Benchmark for Ag2Pt(NH3)4(C2O4)2 (P21/c)

Volume. Calculations give 9.969 Å³/atom with r2SCAN+D3(BJ), 10.31 Å³/atom with rVV10, 10.62 Å³/atom with HSE06+D3 and 9.82 Å³/atom with r2SCAN+rVV10. Measurements give 10.39 Å³/atom (120 K, diffraction).